DFT results

Si$_{\mathrm{Al}}$ (next to 6 Al, 3 Cu and 3 Rh) in RhCu$_{2}$Al$_{2}$ in R3m, rhombohedral (x_Si = 7.14%) was studied in r²SCAN, where its mean density of states in a window of roughly ±0.4 eV centred on E$_{F}$ equals 0.446 states/eV per atom. The (11-20) surface of WC-type NbN in P-6m2 (7.4 Å film) was studied in r²SCAN, where its mean density of states in a window of roughly ±0.2 eV centred on E$_{F}$ equals 0.521 states/eV per atom. Within PET-OMAD-S+D3(BJ) (machine-learned potential), BiSbSe$_{2}$Te in R3m, rhombohedral is found to have a single-crystal elastic constant C44 of 40.63 GPa and a Voigt-Reuss-Hill Poisson ratio ν$_{VRH}$ of 0.289. Within PBE+D3(BJ), the (11$\bar{2}$0) MgInAlO$_{4}$ surface in R3m, rhombohedral (d$_{slab}$ = 8.3 Å) is found to have a calculated min. direct gap of 1.782 eV. A 2D sheet of BiSbTe$_{3}$ in C2/m, monoclinic (1-layer-thick film) was studied in LDA, where its E$_{vac}$ − E$_{VBM}$ equals 5.17 eV. A 2D sheet of ordered In$_{0.25}$Ga$_{0.75}$Se in Cm, monoclinic (1-layer-thick film) was studied in LDA (remark: doubtful), where its conduction band minimum below the vacuum level equals 4.44 eV. Within WC, a (001) thin film of MgO (around 8 Å in thickness) is found to have a conduction band minimum below the vacuum level of 1.43 eV. Within r²SCAN, the (11-20) surface of Ga2NP in P3m1 (7.0 Å film) is found to have an E$_{vac}$ − E$_{VBM}$ of 5.54 eV. A (010) thin film of FeSb$_{2}$ (thickness ~13 Å, As replacing the outermost Sb atoms) was studied in WC, where its E$_{vac}$ − E$_{F}$ equals 4.51 eV. Within PBEsol, the (11$\bar{2}$0) BeCdZnSe$_{3}$ surface in P3m1, trigonal (d$_{slab}$ = 5.9 Å) is found to have a surface formation energy of 0.35 J/m². the (11$\bar{2}$0) FeCoNi surface in P3m1, trigonal (d$_{slab}$ = 3.7 Å) was studied in EAM (force field), where its surface formation energy equals 2.06 J/m². Within LDA, WTiTe$_{4}$ in P$\bar{6}$m2, hexagonal is found to have a mean density of states in a window of roughly ±0.4 eV centred on E$_{F}$ of 0.446 states/eV per atom. Within PBEsol, a (100) thin film of TaPO$_{5}$ (about 10 Å thick, orientation given in the ordered crystal's axes, with selenium in place of the outermost oxygen) is found to have a conduction band minimum below the vacuum level of 4.74 eV. Within PBE, the (11$\bar{2}$0) Ga$_{2}$CO surface in R3m, rhombohedral (d$_{slab}$ = 8.2 Å) is found to have an E$_{vac}$ − E$_{VBM}$ of 5.00 eV. Within HSE06@PBE, neutral V$_{\mathrm{O}}$ (next to 1 Mg and 3 Zn) in ordered Mg$_{0.5}$Zn$_{0.5}$O in Cm, monoclinic (biaxially strained by +3% in the (11$\bar{2}$0) plane, cell of 32 atoms) is found to have a calculated widest DOS gap near the Fermi level E$_{F}$ of 2.907 eV and a calculated HOMO-LUMO gap of 2.907 eV. Experiment gives Mg0.5Zn0.5O (alloy, P63mc) a band gap of 4.5 eV (film). Within MACE-MPA-0 (machine-learned potential), InGaS$_{3}$ in R3c, rhombohedral is found to have a mean atomic volume of 20.8 Å^3/atom. the (010) BaAsBr surface in Cc, monoclinic (d$_{slab}$ = 9.8 Å) was studied in TPSS (remark: doubtful: the cells may differ in a second way, such as a distortion that only some of them made, so their differences needn't come from the stated change), where its E$_{vac}$ − E$_{VBM}$ equals 3.51 eV. BaSrH3NO6 in P-6 was studied in rSCAN (remark: doubtful), where its harmonic average of the effective mass of holes over crystal directions equals 3.917 m_0. the (001) HfSiO$_{4}$ surface in P2$_{1}$/c, monoclinic (d$_{slab}$ = 10.0 Å) was studied in SevenNet-l3i5 (machine-learned potential), where its surface formation energy equals 1.03 J/m². the (110) TiNb$_{2}$CN$_{2}$ surface in I4mm, tetragonal (d$_{slab}$ = 4.4 Å) was studied in PBE, where its surface formation energy equals 1.28 J/m². Hg$_{\mathrm{In}}$ in Ni$_{6}$InAs in P4/mmm, tetragonal (1 of 4 replaced) was studied in PBEsol, where its unit cell dimension a equals 3.618 Å, its c-axis lattice parameter equals 7.194 Å, its avg. dopant–NN distance (12 neighbors) equals 2.622 Å and its atomic volume change ΔΩ/Ω$_{0}$ equals 0.264 %. Within PBE+D3(BJ), the (110) alpha-Ca surface (d$_{slab}$ = 5.9 Å) is found to have an E$_{vac}$ − E$_{F}$ of 2.81 eV. As measured, Ca (Fm-3m) has a work function of 2.8 eV (average of many determinations). Cd6Te5Se in P31m was studied in PET-OMat-S+D3(BJ) (machine-learned potential), where its ΔH$_{f}$ equals -0.38 eV/atom. A 2D sheet of ZnSiCS in R3m, rhombohedral (5L) was studied in PBE+D3(BJ), where its mean density of states in a window of roughly ±0.2 eV centred on E$_{F}$ equals 0.221 states/eV per atom. CsCl-type FeRh was studied in optB88-vdW, where its total magnetic moment per atom equals 2.11 μ_B/atom. Experiment gives it a saturation moment per atom of 1.85 μB (CsCl-type, polycrystal, 52.0 at.% Rh; high-temperature ferromagnetic phase, extrapolated to 0 K, magnetization). A (001) thin film of Li$_{4}$NH (thickness ~10 Å, Na replacing the outermost Li atoms) was studied in PBEsol, where its mean density of states in a window of roughly ±0.2 eV centred on E$_{F}$ equals 0.325 states/eV per atom. Within PBE, neutral Se$_{\mathrm{Pb}}$ in Sn$_{3}$PbSe$_{4}$ in Pm$\bar{3}$m, cubic (supercell size: 32 atoms) is found to have a calculated HOMO-LUMO gap of 0.000 eV. Within PBE+rVV10L, the (001) face-centered cubic Ir surface (d$_{slab}$ = 13.4 Å) is found to have a mean density of states in a window of roughly ±0.2 eV centred on E$_{F}$ of 1.085 states/eV per atom. The (100) surface of RuCuAl4 in P4/nmm (4.1 Å film) was studied in PBE, where its surface formation energy equals 1.31 J/m². Within r2SCAN+SOC, the (10$\bar{1}$1) ThCu$_{2}$ surface in P6/mmm, hexagonal (d$_{slab}$ = 10.1 Å) is found to have a mean density of states in a window of roughly ±0.2 eV centred on E$_{F}$ of 0.795 states/eV per atom. Nb substituting for W in a sheet of WTe2 (8.33% Nb) was studied in PBE, where its mean density of states in a window of roughly ±0.4 eV centred on E$_{F}$ equals 0.229 states/eV per atom. Within PBEsol, the (11-20) surface of Pb2SSe in R-3m (10.6 Å film) is found to have an E$_{vac}$ − E$_{F}$ of 4.42 eV.